Cr3Si-type Mo3Al by r2SCAN meta-GGA → formation energy -0.26 eV per atom
Tl4CdI6 (space group P4/mnc), on the r2SCAN+rVV10 structure by LAK → theoretical band gap 2.55 eV [experiment: band gap 2.8 eV (direct)]
LiSrAlF6 (space group P-31c) by HSE06 hybrid DFT → bulk modulus 63 GPa
B27-titanium monoboride by revTPSS → net magnetic moment 0.00 μB per atom
cubic chromium mononitride by PET-OMat (a learned potential that was trained on PBE), at its own relaxed structure and not DFT's → formation energy -0.39 eV per atom [experiment: formation enthalpy -123 kJ/mol (298 K)]
TiN (titanium mononitride) by rev-vdW-DF2 → elastic constant C33 622 GPa, elastic constant C44 167 GPa, elastic constant C66 167 GPa [experiment: C44 163 GPa (cubic)]
Tl2CeP2S7 (space group P2_1/c, monoclinic) by r²SCAN0 → net magnetic moment 0.08 μB per atom
CdSb (cadmium monoantimonide) (space group Pbca, orthorhombic) by r2SCAN meta-GGA → bulk modulus 46 GPa
EuMg2Sb2 (space group P-3m1, trigonal) by r2SCAN meta-GGA → spin moment of Eu 6.88 μB
double perovskite strontium yttrium tantalate by revPBE+D3 → theoretical least direct gap 4.01 eV [experiment: band gap 4.7 eV (powder, diffuse reflectance)]
Mo (molybdenum) by AM05 → lattice constant a 3.126 Å [experiment: a = 3.147 Å (body-centred cubic)]
Cs5P5Se12 (space group P-4, tetragonal) by rVV10 → lattice constant a 13.905 Å, lattice constant c 7.567 Å [experiment: a = 13.968, c = 7.546 Å (292 K, diffraction)]
layered LiVO2 by AM05 → volume 8.2 Å³ per atom
monazite-type strontium chromate(VI) by PBE+U → formation energy -2.49 eV per atom [experiment: formation enthalpy -1435 kJ/mol (monoclinic)]
α-hexaboron monoxide by MS2 → lattice constant a 5.355 Å, lattice constant c 12.285 Å [experiment: a = 5.367, c = 12.325 Å]
Co2Al5 (space group P6_3/mmc, hexagonal) by OFR2 → net magnetic moment 0.00 μB per atom
wittichenite BiCu3S3 by vdW-DF-cx (remark: it relaxed far from the starting structure) → theoretical least direct gap 0.79 eV [experiment: BiCu3S3 (P212121): smallest direct gap 1.18 eV (film, 80 K, optical absorption onset)]
α-MoO3 (space group Pnma) by SCAN → lattice constant a 14.432 Å, lattice constant b 3.672 Å, lattice constant c 3.917 Å [experiment: a = 13.856, b = 3.698, c = 3.962 Å (diffraction, on the paper's own axes)]
CsYZnSe3 (space group Cmcm) by vdW-DF2 → lattice constant a 4.302 Å, lattice constant b 16.281 Å, lattice constant c 11.248 Å [experiment: a = 4.141, b = 15.815, c = 10.928 Å (153 K, diffraction, on the paper's own axes)]
inverse spinel NFO (space group Imma, orthorhombic) by vdW-DF2 → lattice constant a 6.010 Å, lattice constant b 6.040 Å, lattice constant c 8.463 Å
phenakite-type dilithium molybdate by B3LYP → electronic permittivity 2.67
L12 ZrRh3 by B3LYP → elastic constant C33 331 GPa, elastic constant C44 136 GPa, elastic constant C66 136 GPa
chalcopyrite silver gallium ditelluride by PET-MAD, harmonic, on a structure that the potential relaxed and DFT didn't (remark: without LO-TO splitting) → highest zone-center phonon frequency 194 cm⁻¹
Heusler Ni2MnSn by r²SCANh → lattice constant a 6.025 Å [experiment: a = 6.053 Å (L21, 298 K)]
B2 TmCd by B3LYP → volume 25.8 Å³ per atom [experiment: volume 24.21 Å³/atom (diffraction)]
lorándite TlAsS2 by rVV10 → lattice constant a 6.158 Å, lattice constant b 11.562 Å, lattice constant c 12.463 Å, cell angle β 105.04 degrees
L12 Fe3Pt (space group Pm-3m, cubic) by r²SCAN+D3 → volume 13.0 Å³ per atom [experiment: volume 14.49 Å³/atom (diffraction)]
ErSi (erbium monosilicide) (space group Cmcm, orthorhombic) by vdW-DF2 → volume 22.1 Å³ per atom [experiment: volume 20.49 Å³/atom (diffraction)]
Li2In2SiSe6 (space group Cc) by DFT (PBE) → volume 26.5 Å³ per atom [experiment: volume 25.07 Å³/atom (296 K, diffraction)]
B2 zirconium cobalt (space group Pm-3m, cubic) by revPBE+D3 (remark: in its own antiferromagnetic order) → net magnetic moment 0.00 μB per atom
perovskite NaOsO3 by B3LYP → lattice constant a 5.415 Å, lattice constant b 7.619 Å, lattice constant c 5.359 Å [experiment: a = 5.338, b = 5.383, c = 7.582 Å (orthorhombic perovskite, single crystal, Pbnm setting, single-crystal XRD, on the paper's own axes)]
zinc-blende AlAs (space group F-43m) by PBE0 → elastic constant C33 117 GPa, elastic constant C44 57.7 GPa, elastic constant C66 57.7 GPa [experiment: C44 57 GPa (zincblende, 298 K)]